Simulation summary

When Ag$_{2}$ZnF$_{8}$ in P4/mcc is calculated with r2SCAN meta-GGA, the mean Bader charge (Ag) is 1.55 e, the mean Bader charge (Zn) is 1.58 e and the mean Bader charge (F) is -0.58 e.
We ran r2SCAN meta-GGA on the 99Ru Mössbauer spectrum of ScRu5Ga4 in P4/mmm and found that its mean isomer shift against Ru metal is -0.51 mm/s.
We ran r2SCAN shifted to the HSE06 gap on CaO9P3Rb in #188 and found that its refractive index at long wavelengths is 1.52, its electronic permittivity is 2.32, its refractive index at 589 nm is 1.53, its birefringence at long wavelengths is 0.025, its birefringence at 589 nm is 0.026 and its Abbe number is 82.
When BaAsSe$_{2}$F in P$\bar{1}$ is calculated with HSE06 hybrid DFT, the calculated band gap is 2.2 eV.
When MnRh$_{6}$Al$_{5}$ in Cmmm is calculated with r2SCAN meta-GGA, the site moments (Mn) is 3.93 μB.
We ran r2SCAN meta-GGA on MgZr4Rh5 in P4/mmm and found that its colour CIELAB (L*) is 71, its colour CIELAB (a*) is 5, its colour CIELAB (b*) is 5 and its colour CIELAB (C*) is 7.
We ran r2SCAN+rVV10 on La$_{4}$Cu$_{3}$Bi$_{8}$ in P$\bar{4}$m2 and found that its mean Bader basin volume (La) is 23.6 Å³, its mean Bader basin volume (Cu) is 16.2 Å³ and its mean Bader basin volume (Bi) is 34.4 Å³.
We ran HSE06 hybrid DFT on FrAgH$_{2}$ in Fd$\bar{3}$m and found that its calculated least direct gap is 3.40 eV, its calculated band gap with spin-orbit coupling is 3.31 eV and its calculated least direct gap with spin-orbit coupling is 3.39 eV.
We ran r2SCAN meta-GGA on Sr$_{4}$Pt$_{3}$Au in Pmm2 and found that its resistivity times mean free path along worst axis is 51.7 ×10⁻¹⁶ Ω m².
When K$_{3}$HfS$_{3}$ in C2/m is calculated with r2SCAN+rVV10, the mean electron mass is 1.40 m_e.
We ran r2SCAN meta-GGA on Mg$_{4}$InGa$_{3}$ in P4/mmm and found that its states at the Fermi level per eV per atom of its element (In 5s) is 0.083, its states at the Fermi level per eV per atom of its element (In 5p) is 0.36, its states at the Fermi level per eV per atom of its element (Ga 4s) is 0.10 and its states at the Fermi level per eV per atom of its element (Ga 4p) is 0.34.
When CrSbSe3 (Pnma) is measured, the band gap is 0.7 eV (polycrystal, resistivity against temperature). We ran HSE06 hybrid DFT on CrSbSe$_{3}$ in P2$_{1}$/m and found that its calculated band gap is 0.4 eV.
When NaTl$_{3}$V$_{2}$Cl$_{9}$ in C2/m is calculated with r2SCAN+U+rVV10, the sizes of spin moments (with spin-orbit coupling, V) is 2.10 μB.
When Ti$_{3}$Co$_{2}$Ag in P4/mmm is calculated with r2SCAN meta-GGA, the net moment is 0.5 μB/atom.
When MoRhCu in Imm2 is calculated with r2SCAN meta-GGA, the permittivity at 633 nm (ε1) is 6.4 and the permittivity at 633 nm (ε2) is 30.
We ran r2SCAN meta-GGA on Na$_{3}$GaRh$_{2}$O$_{6}$ in C2/m and found that its calculated band gap is 2.2 eV.
When SrCaMgBr$_{6}$ in P$\bar{3}$1c is calculated with r2SCAN+rVV10, the volume is 32 Å³/atom.
When C$_{18}$H$_{15}$ISn in P$\bar{1}$ is calculated with r2SCAN+rVV10, the calculated least direct gap is 3.89 eV and the calculated band gap with spin-orbit coupling is 3.80 eV.
When Y$_{3}$ZnGa$_{3}$Ge$_{2}$ in P$\bar{6}$2m is calculated with r2SCAN meta-GGA, the absorption of a small sphere in water (400 to 700 nm) is 10 μm²/μm³ and the absorption of a small sphere in water (700 to 1350 nm) is 3.5 μm²/μm³.
We ran r2SCAN+rVV10 on SrNbP in P4/nmm and found that its electrons per atom (filled shells, Nb 4d) is 4.4, its band centre from the Fermi level (filled shells, Nb 4d) is -2.39 eV, its electrons per atom (filled shells, P 3p) is 4.1 and its band centre from the Fermi level (filled shells, P 3p) is -3.54 eV.
When AuZn6Ga in P-1 is calculated with r2SCAN meta-GGA, the reflectance (450 nm) is 72 %, the reflectance (550 nm) is 69 %, the reflectance (633 nm) is 66 % and the reflectance (650 nm) is 66 %.
We ran r2SCAN meta-GGA on Cr$_{2}$CoB$_{2}$ in Cmmm and found that its nearest neighbours (B–B) is 1.76 Å, its nearest neighbours (Co–B) is 2.15 Å and its nearest neighbours (Cr–B) is 2.18 Å.
We ran r2SCAN shifted to the HSE06 gap on CaTe2O5 in P21/c and found that its onset of direct absorption at 1 per μm is 4.95 eV, its calculated onset above band gap is 0.23 eV, its onset of direct absorption at 10 per μm is 5.03 eV, its direct absorption at 589 nm is 0.00 per μm and its efficiency of an ideal solar cell 0.5 μm thick by direct absorption is 0.0 %.
When LaZn$_{3}$Ga$_{3}$ in P2$_{1}$/m is calculated with r2SCAN meta-GGA, the energy of formation is -0.4 eV/atom.